Ca2CoSn2O7 (P-421m) by PBE+U => largest spin moment on one atom 2.670 μB
CoCu3 (R-3m) by EAM (force field) (remark: without LO-TO splitting) => highest zone-center phonon frequency 290 cm-1
CuPt2Co (P2/m) by MACE-MPA-0 (machine-learned potential) => formation energy -0.04 eV/atom
Al5ZrC6 (C2/m) by r2SCAN => mean distance from the Al site to its 6 nearest neighbours 2.166 Å
scandium(III) oxide (Sc2O3) (R3m), +2.4% strain applied along the [11-20] axis by CHGNet 0.3.0 (machine-learned potential) => volume 12.6 Å³/atom; vs measured: unstrained Sc2O3 (Ia-3): volume = 11.80 Å³/atom (diffraction)
Al3PAsSb (P3m1) by PBEsol => lowest optical phonon at the zone centre (negative if imaginary) 51.81 cm⁻¹
GaB5N3Sb3 (C2) by PBE+D3(BJ) => mean electron effective mass 0.53 m_e
ZrSeTe (P3m1) by PBE+D3(BJ) => density of states within about 0.2 eV of the Fermi level 0.258 states/eV per atom, mean Fermi velocity 4.216 10⁵ m/s, shear modulus (Hill average) 23.86 GPa, Young's modulus (Hill average) 57.49 GPa, elastic constant C11 82.56 GPa, elastic constant C12 16.52 GPa
hcp elemental silver (P63/mmc) by PBEsol => volume 16.7 Å³/atom; vs measured: volume = 17.81 Å³/atom (diffraction)
antifluorite dimagnesium stannide by vdW-DF-cx => volume 26.2 Å³/atom; vs measured: volume = 25.73 Å³/atom (diffraction)
GaMo2C MAX phase (P63/mmc), -3.6% (11-20) biaxial strain by PBEsol => calculated band gap 0.00 eV; vs measured: unstrained GaMo2C (MAX phase, P63/mmc): band gap = 0 eV (a metal, no gap)
SnTi3 (Pm-3m) by PBE => volume 18.1 Å³/atom
Co11Pd3 (P3m1), +2.4% biaxial strain in the (0001) plane, other dimensions held by PBEsol => net magnetic moment 1.45 μB/atom
In2AlPAs2 (P3m1) by B3LYP => calculated band gap 1.28 eV
Al3P2As (P3m1) by MACE-MPA-0 (machine-learned potential) => bulk modulus 93 GPa
ordered ZnS0.6Se0.2Te0.2 (R3m) by PET-OMat-S (machine-learned potential) => elastic constant C44 24.57 GPa
HfVO4 (Cmmm), -0.5% uniaxial strain along [001] by PET-OMat-S (machine-learned potential) => energy relative to the unstrained cell 0.288 meV/atom, uniaxial stress, positive in tension -1.568 GPa
SbCrN (P4/nmm) by rSCAN => net magnetic moment 0.18 μB/atom
ordered Cd0.4Mg0.4Zn0.2Te (R3m) by SevenNet-0 (machine-learned potential) (remark: without LO-TO splitting) => highest zone-center phonon frequency 253 cm-1
Ba3Ru2O7 (I4/mmm), -1% uniaxial strain along [001] by MACE-MPA-0 (machine-learned potential) => energy relative to the unstrained cell 0.586 meV/atom, uniaxial stress, positive in tension -1.274 GPa
ordered PbSe0.75Te0.25 (P4mm) by LDA (remark: doubtful: it includes the strain energy of another functional's geometry) => formation energy -0.44 eV/atom
NbSe2, sheet, +2.4% uniaxial strain in its plane, at right angles to a shortest lattice vector, other dimensions held by revPBE => calculated band gap 0.00 eV
FeSi-type RuSi (P213), +1.5% uniaxial strain along [111] by vdW-DF-cx => volume 13.3 Å³/atom
ZnK6S4 (P63mc), -0.75% strain applied along the [11-20] axis by PBE => mean electron effective mass 0.35 m_e
InCr2LiF8 (I422), -2.4% (001) biaxial strain by PBE => volume 11.7 Å³/atom
germanium (Ge) by GFN1-xTB (tight binding) => Vickers hardness (empirical estimate) 4.948 GPa, longitudinal speed of sound in a polycrystal 4.782 km/s, transverse speed of sound in a polycrystal 2.574 km/s, elastic Debye temperature 295.0 K; vs measured: Knoop hardness = 800 kgf/mm² (diamond, 298 K), longitudinal speed of sound = 5400 m/s, transverse speed of sound = 3.1 km/s (293 K), Debye temperature = 360 K (diamond type)
ZrRb2ClI5 (I4mm), 2 GPa by PBE => lattice constant a 8.013 Å, lattice constant c 10.69 Å, density 4.510 g/cm³, mean distance to the nearest neighbour 2.989 Å, mean distance from the Zr site to its first shell of neighbours 2.429 Å
ordered Mg0.5Hg0.5Cl2 (P-4m2) by PBE+D3(BJ) => formation energy -1.30 eV/atom
BFN (Ba2FeNbO6) (P4/mmm), -0.8% (110) biaxial strain by PBEsol => lattice constant a 3.985 Å, lattice constant c 8.176 Å, density 6.644 g/cm³, mean distance to the nearest neighbour 2.130 Å, shortest distance from Ba to its first shell of neighbours 2.740 Å, longest distance from Ba to its first shell of neighbours 2.973 Å
ordered Al0.5Ga0.5N (P4/mmm), +1% strain applied along the [110] axis by PBEsol (remark: without LO-TO splitting) => highest zone-center phonon frequency 645 cm-1
titanium monosilicide (TiSi) (Cmmm), -0.8% (010) biaxial strain by r2SCAN => calculated band gap 0.00 eV; vs measured: unstrained TiSi (Pnma): band gap = 0 eV (metallic, no gap)
Li2AgF3 (I4/mmm), constrained to the NaLi2F3 lattice by PBE => calculated smallest direct gap 2.789 eV